{"formula": "GdAlO3", "sg": "P3m1", "xc": "SevenNet-0 (machine-learned potential)", "remark": "without LO-TO splitting", "highest optical phonon frequency at Γ [cm⁻¹]": 758}
{"formula": "rhombohedral Bi1 Li1 O2", "sg": "R3̄m", "xc": "DFT-PBE", "wavenumber of the lowest-lying optical phonon at the Brillouin zone centre (negative if imaginary) [cm⁻¹]": -179.8, "average high-frequency dielectric constant": 6.234}
{"formula": "cubic Ag1 Ru2 Ta1", "sg": "Fm3̄m", "case": "external pressure of 15 GPa", "xc": "MACE-MPA-0 (machine-learned potential)", "atomic volume [A^3/atom]": 14.8}
{"formula": "monoclinic Al2 As5 In4 Sb1", "sg": "Cm", "xc": "SCAN", "harmonic mean of the directional hole effective masses [m0]": 0.084}
{"formula": "tetragonal Al1 Au1 Ni1", "sg": "I4̄m2", "xc": "MACE-MPA-0 (machine-learned potential)", "atomic volume [A^3/atom]": 17.0}
{"formula": "Ti4Cu5Ni", "sg": "P4/mmm", "xc": "optB88-vdW", "DOS within ~0.2 eV of EF [states/eV per atom]": 1.041, "near-EF spin polarization [%]": 3.79}
{"formula": "Rb2PbCl6", "sg": "Fm-3m", "xc": "DFT-PBEsol", "Voigt–Reuss–Hill shear modulus [GPa]": 6.50, "polycrystalline Young's modulus (Hill) [GPa]": 16.71, "c11 [GPa]": 19.11, "c12 [GPa]": 9.97, "c44 [GPa]": 8.23}
{"formula": "Fe3Pd7Ga4", "sg": "R3", "xc": "DFT-PBE", "calculated band gap on the k-point mesh, which may exceed the true gap (0 if below 0.1 eV) [eV]": 0.00}
{"formula": "tetragonal Bi2 Cl1 Lu1 O4", "sg": "P4/mmm", "case": "-0.5% equibiaxial strain in (001)", "xc": "PBEsol+D3", "atomic volume [A^3/atom]": 15.6, "experiment": "unstrained Bi2 Cl1 Lu1 O4 (P4/mmm): volume = 16.18 Å³/atom (diffraction)"}
{"formula": "CaMgH4", "sg": "P21/m", "case": "-0.75% biaxial strain in the (010) plane", "xc": "DFT-PBE", "cell parameter a [Å]": 5.819, "b [Å]": 3.668, "unit-cell parameter c [Å]": 6.064, "mass per unit volume [g/cm3]": 1.784, "average nearest-neighbor distance [Å]": 2.009, "d_min(Mg–first shell) [Å]": 1.907}
{"formula": "trigonal ordered Sn₀.₂₅Si₀.₇₅C", "sg": "P3m1", "xc": "DFT-HSE06", "calculated band gap [eV]": 1.92}
{"formula": "hexagonal C2 Si1 Ti1", "sg": "P6₃mc", "xc": "DFT-PBE", "atomic volume [A^3/atom]": 11.8}